When RhPd (space group I41/amd) is calculated with optPBE-vdW, the V/N is 15 A^3/atom.
We ran MACE-MPA-0+D3(BJ) (machine-learned potential) on Pb2Nd2ZnW2O12 (space group R-3) and found that its V/N is 13 A^3/atom.
We ran PBEsol on Rh5Co (space group Cmmm) and found that its V/N is 13 A^3/atom.
Experimentally, SrO (Fm-3m) has a volume of 17.01 Å³/atom (diffraction). When rock-salt SrO is calculated with N12, the V/N is 17 A^3/atom.
In experiments on C6H10O6 (C2) at ambient pressure, the volume is 9.23 Å³/atom (296 K, diffraction). When C6H10O6 (space group C2) (under 4 GPa) is calculated with HSE06+D3, the V/N is 8 A^3/atom.
Experiment gives S (Fddd) a volume of 25.76 Å³/atom (298 K, diffraction). We ran r2SCAN+D3(BJ) on S (space group P3221) and found that its V/N is 24 A^3/atom.
We ran r²SCAN on NpSbSe (space group P4/nmm) and found that its V/N is 26 A^3/atom.
We ran PBE+U on K2LiNiF6 (space group Fm-3m) and found that its V/N is 13 A^3/atom.
We ran PET-OMat-S (machine-learned potential) on TiNbCo2Cu (space group P42/mnm) and found that its V/N is 14 A^3/atom.
Experiment gives LiCrS2 (P-3m1) a volume of 15.57 Å³/atom (diffraction). When LiCrS2 (space group C2/m) is calculated with PET-OMat-S (machine-learned potential), the V/N is 16 A^3/atom.
When PbHfSe3 (space group Amm2) is calculated with r²SCAN, the V/N is 29 A^3/atom.
We ran PBEsol on MoAu5 (space group P2/m) and found that its V/N is 17 A^3/atom.